First-principles data

spinel Al₂CdSe₄ / WC / calculated E_g: 1.55 eV; vs expt.: Al2CdSe4 (I-4): band gap 3.08 eV (13 K, optical energy gap)
Sn3PtTe8 (space group P-3m1) / rVV10 / calculated E_g: 0.00 eV
MoHfTi₂C₄ (space group C2/m) / rSCAN / calculated E_g: 0.00 eV
B₆N₅P (space group P6̄2m) / HSE06@PBE / calculated E_g: 1.87 eV
Pb₂SbTaO₆ (space group Amm2) / HSE06@PBE / calculated E_g: 1.14 eV
W₃Li₂O₉ (space group P3̄m1) / DFT (PBE) / calculated E_g: 0.00 eV
ordered Co₂Si₀.₇₅Ge₀.₂₅ (space group Pm) / DFT (PBE) / calculated E_g: 0.00 eV
SnSi5 (space group Imm2) / vdW-DF-cx / calculated E_g: 0.32 eV
AlIn₂As₃ (space group I4̄m2), -3.6% biaxial strain in the (110) plane / DFT (PBEsol) (remark: doubtful: the gap is so narrow that the bands may be crossed or inverted) / calculated E_g: 0.08 eV
MoS₂, nanosheet / hybrid DFT (HSE06) / calculated E_g: 2.37 eV
Cs2AgInCl6 double perovskite (space group Fm-3m) / HSE06@PBE / calculated E_g: 2.26 eV
CuAu-ordered Ga₀.₅Al₀.₅As / RPBE / calculated E_g: 1.21 eV
Mg5Cd3S8 (space group P222) / hybrid DFT (HSE06) / calculated E_g: 3.53 eV
Al₄PtPd (space group R3̄m), at 7.5 GPa / SCAN / calculated E_g: 0.00 eV
MoSnSe₄ (space group P6̄m2), +2.25% biaxial strain in the (0001) plane / rev-vdW-DF2 / calculated E_g: 0.00 eV
ordered Ge₁.₅Si₁.₅N₄ (space group Pm) / PBE0@PBE / calculated E_g: 5.54 eV
1T-TiSe₂, at 3 GPa / PBE+D3(BJ) / calculated E_g: 0.00 eV; vs expt.: TiSe2 (P-3m1) at ambient pressure: band gap 0.07 eV
ordered Na₀.₅Li₀.₅C (space group Imm2), +1% biaxial strain in the (010) plane / B3LYP / calculated E_g: 5.29 eV
NbLiO₃ (space group Pna2₁), -1.2% biaxial strain in the (001) plane / HSE06@PBE / calculated E_g: 5.23 eV; vs expt.: unstrained NbLiO3 (trigonal, R3c): band gap 4.2 eV (single crystal)
ordered Zr₀.₂₅Ti₀.₇₅O₂ (space group P2) / HSEsol / calculated E_g: 4.25 eV
SnGeO4 (space group Pmn21), +3.38% shear strain between [001] and [100] / GLLB-SC / calculated E_g: 2.45 eV
BiSbNb₂Cl₁₆ (space group C2) / HSE06@PBE / calculated E_g: 2.72 eV
GaAl2B3N6 (space group P3m1), at 4 GPa / r2SCAN+rVV10 / calculated E_g: 0.00 eV
h-BN (space group P63/mmc), +0.5% biaxial strain in the (0001) plane / optB88-vdW / calculated E_g: 3.61 eV; vs expt.: unstrained BN (hexagonal, P63/mmc): band gap 5.97 eV (bulk)
Co₉NbTa₂ (space group P3̄m1), at 2.5 GPa / DFT (PBEsol) / calculated E_g: 0.00 eV
cubic HfO₂ (space group Fm3̄m) / GW (G₀W₀@PBE) / calculated E_g: 5.33 eV; vs expt.: HfO2 (monoclinic, P21/c): band gap 5.7 eV
B₄AsSb₃ (space group Cm), at 0.5 GPa / LAK / calculated E_g: 1.14 eV
WNbS₄ (space group P6̄m2), +3.38% shear strain between [1-100] and [11-20] / PBE+D3(BJ) / calculated E_g: 0.00 eV
Cu₃Mg₃P₄ (space group P4̄3m) / PBEsol+D3 / calculated E_g: 0.00 eV
CdSnS₂ (space group P6̄m2) / vdW-DF2 / calculated E_g: 0.29 eV
low quartz (SiO₂) / GW (G₀W₀@PBE) / calculated E_g: 8.90 eV; vs expt.: band gap 9.0 eV (quartz, approximate)
ordered Sn₀.₁Si₀.₄Ge₀.₅ (space group I4̄), +2% uniaxial strain along [100], other dimensions held / HSE06@PBE / calculated E_g: 0.99 eV